{"compound": "La5Si3", "space_group": "I4/mcm", "method": "PET-MAD-S 1.6 (machine-learned potential)", "average volume per atom [Å3/atom]": 27, "measured": "volume = 28.05 Å³/atom (diffraction)"}
{"compound": "NaZnHBr2", "space_group": "Pmmm", "system": "P = 5 GPa", "method": "GGA-PBE", "average volume per atom [Å3/atom]": 18}
{"compound": "In2Ga2SeTe3", "space_group": "Fmm2", "method": "LAK", "average volume per atom [Å3/atom]": 33}
{"compound": "molybdenum mononitride", "space_group": "P63/mmc", "method": "PET-OMat-S (machine-learned potential)", "average volume per atom [Å3/atom]": 10, "measured": "MoN (P63mc): volume = 10.01 Å³/atom (diffraction)"}
{"compound": "ScBiAl2O6", "space_group": "R3", "system": "+1% biaxial strain in the (0001) plane", "method": "GGA-PBE", "average volume per atom [Å3/atom]": 11}
{"compound": "15R-zinc sulphide", "space_group": "R3m", "method": "Stillinger-Weber (force field)", "average volume per atom [Å3/atom]": 20, "measured": "volume = 19.85 Å³/atom (15-layer polytype, diffraction)"}
{"compound": "Hg6S2SeTe3", "space_group": "Cm", "system": "(001) in-plane biaxial strain of -2%", "method": "DFT-LDA", "average volume per atom [Å3/atom]": 29}
{"compound": "Ba2InVO6", "space_group": "P4/mmm", "method": "r2SCAN+rVV10", "average volume per atom [Å3/atom]": 13}
{"compound": "hafnium diselenide", "space_group": "P42/nmc", "method": "MACE-MPA-0 (machine-learned potential)", "average volume per atom [Å3/atom]": 24}
{"compound": "manganese", "space_group": "Im-3m", "method": "MEAM (force field)", "average volume per atom [Å3/atom]": 12, "measured": "Mn (I-43m): volume = 12.20 Å³/atom (diffraction)"}
{"compound": "CaBaZr2O6", "space_group": "Amm2", "method": "GGA-PBE", "average volume per atom [Å3/atom]": 15}
{"compound": "TeMoO6", "space_group": "P4/mbm", "method": "MACE-MPA-0 (machine-learned potential)", "average volume per atom [Å3/atom]": 14}
{"compound": "SmMn4Ni6Ga2", "space_group": "P4/nmm", "method": "GGA-PBE", "average volume per atom [Å3/atom]": 14}
{"compound": "Sr2Cu3InO7", "space_group": "Pmmm", "system": "under uniaxial strain of -1% in the [001] direction", "method": "GGA-PBE", "average volume per atom [Å3/atom]": 13}
{"compound": "Sc3C2F", "space_group": "P-3m1", "system": "P3m1 order with 33% unlike pairs", "method": "r²SCAN", "average volume per atom [Å3/atom]": 13}
{"compound": "Al2Ga6Te3Se3S2", "space_group": "Pm", "system": "P = 1.5 GPa", "method": "r2SCAN+D3(BJ)", "average volume per atom [Å3/atom]": 25}
{"compound": "Sr2CuCoO6", "space_group": "P4/mmm", "method": "GGA-PBEsol", "average volume per atom [Å3/atom]": 11}
{"compound": "IrPtSi4", "space_group": "R-3m", "system": "P = 2 GPa", "method": "GGA-PBE", "average volume per atom [Å3/atom]": 16}
{"compound": "ordered Ga0.5Al0.5N", "space_group": "R-3m", "system": "(0001) in-plane biaxial strain of -2%", "method": "PET-MAD-S 1.6 (machine-learned potential)", "average volume per atom [Å3/atom]": 8}
{"compound": "palladium", "space_group": "I4/mmm", "method": "AM05", "average volume per atom [Å3/atom]": 15, "measured": "Pd (Fm-3m): volume = 14.71 Å³/atom (diffraction)"}
{"compound": "LiRhAl2", "space_group": "Fm-3m", "system": "+2% biaxial strain in the (001) plane", "method": "PET-OMat-S (machine-learned potential)", "average volume per atom [Å3/atom]": 14, "measured": "unstrained LiRhAl2 (Fm-3m): volume = 13.35 Å³/atom (diffraction)"}
{"compound": "AgInCl4", "space_group": "C2/m", "system": "+0.75% biaxial strain in the (100) plane", "method": "DFT-LDA", "average volume per atom [Å3/atom]": 23}
{"compound": "B2 NiTi", "space_group": "Pm-3m", "method": "PET-OMat-S (machine-learned potential)", "average volume per atom [Å3/atom]": 14, "measured": "NiTi (P21/m): volume = 13.64 Å³/atom (diffraction)"}
{"compound": "LiCuTi4S8", "space_group": "F-43m", "system": "under uniaxial strain of +1% in the [111] direction", "method": "PET-OMAD-S (machine-learned potential)", "average volume per atom [Å3/atom]": 18}
{"compound": "LiPt7", "space_group": "Fm-3m", "system": "under uniaxial strain of -0.8% in the [110] direction", "method": "r²SCAN", "average volume per atom [Å3/atom]": 15, "measured": "unstrained LiPt7 (Fm-3m): volume = 14.41 Å³/atom (diffraction)"}
{"compound": "Nb8Al2C3N3", "space_group": "P-3m1", "method": "GGA-PBEsol", "average volume per atom [Å3/atom]": 13}
{"compound": "MgZn4O5", "space_group": "C2/m", "system": "+1.5% uniaxial strain along [001]", "method": "GGA-PBEsol", "average volume per atom [Å3/atom]": 10}
{"compound": "ordered Ga0.5Al0.5P", "space_group": "P-4m2", "method": "PET-OMAD-S (machine-learned potential)", "average volume per atom [Å3/atom]": 20}
{"compound": "Eu5Al5Sn", "space_group": "P-6m2", "method": "PBE+U", "average volume per atom [Å3/atom]": 28}
{"compound": "AsSc3SeTe5", "space_group": "Cm", "method": "DFT-LDA", "average volume per atom [Å3/atom]": 24}
{"compound": "spinel cadmium chromium sulfide", "method": "r²SCAN", "average volume per atom [Å3/atom]": 19, "measured": "volume = 19.05 Å³/atom (diffraction)"}
{"compound": "rock-salt sodium fluoride", "system": "P = 3 GPa", "method": "r²SCAN", "average volume per atom [Å3/atom]": 11, "measured": "NaF (Fm-3m) at ambient pressure: volume = 12.49 Å³/atom (341 K, diffraction)"}